YAlO3 [R-3c]; MACE-MPA-0 (machine-learned potential); V/N: 10.4 A^3/atom; vs measured: YAlO3 (P63/mmc): volume 12.34 Å³/atom (diffraction)
L12 PtFe3; WC; electronic DOS in a window of about ±0.4 eV centered on the Fermi energy: 1.312 states/eV per atom; degree of spin polarisation around E_F: -18.45 %; maximum local spin moment: 2.545 Bohr magnetons; vs measured: ordered moment 2.7 μB (for Fe)
MoWSe2S2 [P-6m2], 2/2 superlattice; GFN1-xTB (tight binding) (remark: doubtful: it relaxed to a cell whose proportions differ from the given one's by over 8%); C33: 90.26 GPa; C44: 12.02 GPa; maximum zone-centre vibrational frequency of the computational cell: 398.0 cm⁻¹; Poisson's ratio from the Hill-averaged bulk and shear moduli: 0.251
Ni2PtRuSi4 [Pm], 2/2 superlattice; PET-OMat-S (machine-learned potential); V/N: 13.4 A^3/atom